DFT results

We ran DFT (r2SCAN) on Sr3CdIn2 (space group P4/mmm) and found that its ρ is 5.019 g/cm3, its average nearest-neighbor distance is 3.510 Å, its a-axis lattice constant is 4.036 Å, its unit-cell parameter c is 12.29 Å and its Cd-site bond length averaged over the 14 nearest neighbours is 3.742 Å.

We ran DFT (r2SCAN) on the indium gallium aluminum nitride InGa₂Al₃N₆ (space group P3m1, no. 156) and found that its a-axis lattice constant is 3.195 Å, its unit-cell parameter c is 15.67 Å, its ρ is 5.025 g/cm3 and its average nearest-neighbor distance is 1.920 Å.

When the Ta-Ni-Al compound TaNi₂Al (space group Fm-3m, no. 225) ((001) plane strained biaxially by +0.5%) is calculated with r2SCAN+rVV10, the volume is 13.0 Å³/atom.

When ordered Zn₀.₂₅Hg₀.₇₅Se (space group P-43m, no. 215) is calculated with BEEF-vdW, the mixing energy relative to ZnSe and HgSe in the F-43m structure is 11.51 meV atom⁻¹.

We ran PET-OMat-S+D3(BJ) (machine-learned potential) on AsCl₂Br (space group P1, no. 1) and found that its volume is 31.3 Å³/atom.

When Au₂ZnGeS₄ (space group I-42m, no. 121) (at the lattice parameters of Ag₂ZnGeS₄) is calculated with hybrid DFT (HSE06), the calculated Eg is 0.69 eV.

When the potassium lithium cadmium sulfide KLiCdS₂ (space group P2/c, no. 13) is calculated with MACE-MPA-0 (machine-learned potential), the bulk modulus B0 is 14 GPa.

We ran DFT (PBEsol) on the Hf-V-Al compound HfVAl₆ (space group P4/mmm, no. 123) and found that its bulk modulus B0 is 118 GPa.

We ran DFT (r2SCAN) on ordered SrCd₂Al₀.₅In₀.₅Si (space group C2, no. 5) (at p = 1 GPa) and found that its a-axis lattice constant is 6.313 Å, its b-axis length is 11.81 Å, its unit-cell parameter c is 6.299 Å, its ρ is 5.825 g/cm3, its average nearest-neighbor distance is 2.797 Å and its shortest bond length from In to its first coordination sphere is 2.821 Å.

When the titanium rhodium germanide TiRh₂Ge₂ (space group I4/mmm, no. 139) ((001) plane strained biaxially by +3%) is calculated with DFT (PBEsol), the mean density of states in a window of roughly ±0.2 eV centred on EF is 0.706 states/eV per atom, the strain energy is 21.38 meV atom⁻¹ and the half-trace of the in-plane stress tensor (compression negative) is 6.790 GPa.

When MoSe2 (space group Pa-3) is calculated with DFT (PBEsol), the enthalpy of formation is -0.16 eV/atom. Experiment gives MoSe2 (P63/mmc) a formation enthalpy of -234.4 kJ/mol (298 K, fluorine combustion calorimetry).

When the potassium thorium gold telluride K₂ThAu₂Te₄ (space group C2/m, no. 12) is calculated with MS0, the enthalpy of formation is -0.95 eV/atom.

When the Zr-Au-Zn compound ZrAuZn₂ (space group F-43m, no. 216) is calculated with PET-OMAD-S (machine-learned potential), the longitudinal sound velocity vl (polycrystalline) is 3.873 km s⁻¹, the polycrystalline transverse sound velocity is 1.502 km s⁻¹ and the θD from elastic constants is 198.9 K.

When Ta₄Ga₂CN (space group P-3m1, no. 164) (at the lattice parameters of Ta₄Al₂CN) is calculated with DFT (PBEsol), the phonon-limited basal-plane resistivity at 300 K is 17.32 μΩ cm, the phonon-induced electrical resistivity in the c direction at 300 K is 99.98 μΩ cm, the λe-ph is 0.366 and the electron mean free path at 300 K is 7.281 nm.

When the Ag-Sn compound Ag₅Sn (space group C2, no. 5) ((100) plane strained biaxially by -1%) is calculated with PET-MAD-S 1.6 (machine-learned potential) (remark: without LO-TO splitting), the highest optical phonon frequency at Γ is 160 cm⁻¹.

We ran DFT (PBEsol) on LaNi3Cu2 (space group Cmmm) and found that its intrinsic resistivity at 300 K is 17.8 μΩ cm.

When Ga₃N₂As (space group P3m1, no. 156) (under biaxial strain of +2% in the (10-10) plane, other dimensions fixed) is calculated with HSEsol, the mean density of states in a window of roughly ±0.4 eV centred on EF is 0.066 states/eV per atom, the strain energy is 11.09 meV atom⁻¹ and the half-trace of the in-plane stress tensor (compression negative) is 5.996 GPa.

When Al5Zn (space group P-6m2) is calculated with optB86b-vdW, the volume is 16.3 Å³/atom.

When the Al-Zn-Sn compound Al₃Zn₂Sn (space group P4/mmm, no. 123) is calculated with vdW-DF-cx (remark: doubtful: it includes the strain energy of another functional's geometry), the enthalpy of formation is 0.07 eV/atom.

When Cs2K2ZnSb2 (space group R-3m) is calculated with hybrid DFT (HSE06), the enthalpy of formation is -0.50 eV/atom.

We ran DFT (LDA) on rock-salt lead monoselenide (space group Fm-3m, no. 225) ((110) plane strained biaxially by +1.2%) (remark: without LO-TO splitting) and found that its highest optical phonon frequency at Γ is 57 cm⁻¹. In the lab, unstrained PbSe (Fm-3m) shows a zone-centre TO phonon of 5.4 meV (far-infrared reflection).

We ran GW (G₀W₀@r2SCAN) on MgZn2O3 (space group I4/mmm) (at 1.5 GPa) and found that its calculated Eg^dir is 4.718 eV. When MgZn2O3 (alloy, P63mc) is measured, the band gap is 3.99 eV (film, optical transmission).

We ran DFT (r2SCAN) on VRu2Zn (space group P4/mmm) and found that its a-axis lattice constant is 2.988 Å, its unit-cell parameter c is 5.956 Å, its ρ is 9.941 g/cm3, its average nearest-neighbor distance is 2.572 Å, its shortest bond length from Ru to its first coordination sphere is 2.559 Å and its longest Ru bond length in the first coordination shell is 3.070 Å.

We ran DFT (PBEsol) on the Rh-Zr-Cd compound Rh₂Zr₃Cd (space group Fmmm, no. 69) and found that its mean density of states in a window of roughly ±0.2 eV centred on EF is 0.875 states/eV per atom, its G_VRH is 37.05 GPa, its Young's modulus E in the Hill approximation is 101.2 GPa, its Poisson's ratio (Hill) is 0.366, its longitudinal sound velocity vl (polycrystalline) is 4.727 km s⁻¹ and its polycrystalline transverse sound velocity is 2.171 km s⁻¹.

We ran DFT (r2SCAN) on ordered In₁.₅Ga₀.₅BSb₃ (space group P3m1, no. 156) and found that its volume is 28.2 Å³/atom.

When the Ti-Ag compound TiAg₃ (space group P6₃/mmc, no. 194) ((0001) plane strained biaxially by +1%) is calculated with HSE03, the calculated Eg is 0.00 eV.

When Al₃BN₂P₂ (space group Cm, no. 8) is calculated with PET-OMat-S (machine-learned potential), the G_VRH is 73.54 GPa, the Young's modulus E in the Hill approximation is 186.0 GPa, the Poisson's ratio (Hill) is 0.265, the calculated Vickers hardness (empirical relation) is 11.11 GPa, the longitudinal sound velocity vl (polycrystalline) is 9.005 km s⁻¹ and the polycrystalline transverse sound velocity is 5.094 km s⁻¹.

When Bi₂Sb₄O₈Se (space group P-1, no. 2) (at the lattice parameters of Bi₂Sb₄O₈S) is calculated with r2SCAN+D4, the calculated Eg^dir is 2.168 eV.

When ordered BaCdSi₀.₂₅Ge₀.₇₅ (space group I4mm, no. 107) is calculated with DFT (PBEsol), the enthalpy of formation is -0.47 eV/atom.

We ran AM05+SOC on ordered Ba₀.₅Sr₀.₂₅Ca₀.₂₅ (space group F-43m, no. 216) (remark: doubtful) and found that its ⟨vF⟩ is 1.957 10⁵ m/s.

We ran AM05 on Ba2SrNBi (space group P4/mmm) and found that its G_VRH is 29.00 GPa, its Young's modulus E in the Hill approximation is 69.96 GPa, its C11 is 74.95 GPa, its C12 is 20.44 GPa, its C13 is 20.87 GPa and its C33 is 83.63 GPa.

We ran r2SCAN+D3(BJ) on ordered GaTe₀.₇₅Se₀.₂₅ (space group P3m1, no. 156) (at p = 3 GPa) (remark: without LO-TO splitting) and found that its highest optical phonon frequency at Γ is 309 cm⁻¹.